DFT results

K2BiUO6 (space group P4/m) by r2SCAN → energy above the hull (EAH) 4 meV atom⁻¹, cohesion energy 4.98 eV atom⁻¹, crystal density 6.56 g/cm3, E$_{form}$ (SOC) -2.301 eV atom⁻¹
InCr$_{4}$S$_{8}$ (space group #216) by r2SCAN → mean Bader effective charge Q$_{B}$ of In 1.37 e, mean Bader effective charge Q$_{B}$ of Cr 1.41 e, mean Bader effective charge Q$_{B}$ of S -0.88 e
Ca$_{2}$Ir$_{2}$Al (space group #71) by r2SCAN → shortest Ir–Al bond length 2.52 Å, shortest Ca–Ir bond length 3.00 Å
Hf$_{2}$ZnAl (space group #38) by r2SCAN → reflectance trough wavelength 440 nm, minimum reflectance of the dip 37 %
Sr$_{2}$Pt$_{4}$AgGe$_{3}$ (space group #115) by r2SCAN → reflectance trough wavelength 480 nm, minimum reflectance of the dip 40 %
Cs$_{2}$KMg$_{2}$F$_{7}$ (space group #139) by r2SCAN shifted to the HSE06 gap → direct optical absorption onset E$_{onset}$ at 1 μm⁻¹ 8.98 eV, theoretical absorption onset energy minus bandgap 0.35 eV, direct optical absorption onset E$_{onset}$ at 10 μm⁻¹ 9.32 eV, α at 589 nm (direct transitions only) 0.00 per μm, ideal solar conversion efficiency of a 0.5 micron thick PV cell without phonon-assisted absorption 0.0 %
Na$_{2}$SbAsTe$_{4}$ (space group #10) by r2SCAN+rVV10 shifted to the HSE06 gap → theoretical absorption onset energy minus bandgap 0.49 eV, direct optical absorption onset E$_{onset}$ at 10 μm⁻¹ 1.61 eV, α at 589 nm (direct transitions only) 43 per μm, ideal solar conversion efficiency of a 0.5 micron thick PV cell without phonon-assisted absorption 17.8 %
Ag$_{3}$Al (space group #59) by r2SCAN → shortest Ag–Al bond length 2.83 Å, nearest-neighbour spacing d(Ag–Ag) 2.84 Å
EuY(BO$_{3}$)$_{2}$ (space group #148) by r2SCAN → volume per atom 12.3 A^3/atom
Sr2RhTiO6 (space group Fm-3m, No. 225) by r2SCAN → Rh 4d electron count per atom (filled states) 6.9, DOS-weighted average of E − E$_{F}$ over occupied Rh 4d states -3.72 eV, Ti 3d electron count per atom (filled states) 2.1, DOS-weighted average of E − E$_{F}$ over occupied Ti 3d states -4.29 eV, O 2p electron count per atom (filled states) 5.0, DOS-weighted average of E − E$_{F}$ over occupied O 2p states -3.40 eV
C16H24N6O22 (space group P-1) by r2SCAN+rVV10 → N 2p electron count per atom (filled states) 3.5, centre of gravity of the occupied N 2p states with respect to the top of the valence band -5.35 eV
Ag$_{2}$Sn (space group #12) by r2SCAN → width of the energy range where the principal components of Re ε differ in sign 0.00 eV, absorptive part ε$_{2}$ of the interband dielectric function averaged from 800 to 2500 nm 50
Sc$_{12}$Ni$_{6}$P (space group #204) by r2SCAN → number of electrons per f.u. not assigned to any atom 1.00
VMn$_{2}$Zn (space group #123) by r2SCAN → reflectance trough wavelength 600 nm, minimum reflectance of the dip 47 %
SrRh$_{2}$Al$_{3}$ (space group #63) by r2SCAN → Re(ε) at 633 nm -7.4, optical dielectric constant (imaginary part, 633 nm) 12
RbAg$_{2}$As$_{3}$Se$_{6}$ (space group #14) by r2SCAN+rVV10 → volume per atom 27.0 A^3/atom; vs experiment: volume = 26.97 Å³/atom (diffraction)
SrCaZnAl (space group F-43m) by r2SCAN → Re(ε) at 633 nm -1.6, optical dielectric constant (imaginary part, 633 nm) 17
Ba$_{2}$MgF$_{6}$ (space group #164) by r2SCAN → energy separation ΔE to the next valence band 0.11 eV
ZnCr$_{2}$F$_{12}$ (space group #2) by r2SCAN+U+rVV10 → mean combined spin moment of each Cr atom and the polarization it induces 1 Bohr magnetons
In(SeO$_{3}$)Cl (space group #61) by r2SCAN+rVV10 → m$_{dh}$* 8.8 m_0, effective density of states in the valence band at 300 K 6.6e+20 per cm³, energy separation ΔE to the next valence band 0.00 eV
La2Ru3Sn5 (space group Ibam) by r2SCAN → La 5d electron count per atom (filled states) 2.2, DOS-weighted average of E − E$_{F}$ over occupied La 5d states -2.43 eV, La 4f electron count per atom (filled states) 0.2, DOS-weighted average of E − E$_{F}$ over occupied La 4f states -1.61 eV, Ru 4d electron count per atom (filled states) 7.6, DOS-weighted average of E − E$_{F}$ over occupied Ru 4d states -1.95 eV
Zr$_{2}$NiZn$_{3}$ (space group #194) by r2SCAN → heat of formation -0.35 eV atom⁻¹
Ti3GaN (space group Pm-3m) by r2SCAN → Ti 3d electron count per atom (filled states) 2.8, DOS-weighted average of E − E$_{F}$ over occupied Ti 3d states -2.29 eV, Ga 4s electron count per atom (filled states) 1.2, DOS-weighted average of E − E$_{F}$ over occupied Ga 4s states -7.49 eV, Ga 4p electron count per atom (filled states) 2.7, DOS-weighted average of E − E$_{F}$ over occupied Ga 4p states -2.89 eV
Sr2Bi3V3O14 (space group P-1) by r2SCAN → mean Bader effective charge Q$_{B}$ of Sr 1.68 e, mean Bader effective charge Q$_{B}$ of Bi 2.01 e, mean Bader effective charge Q$_{B}$ of V 2.24 e, mean Bader effective charge Q$_{B}$ of O -1.15 e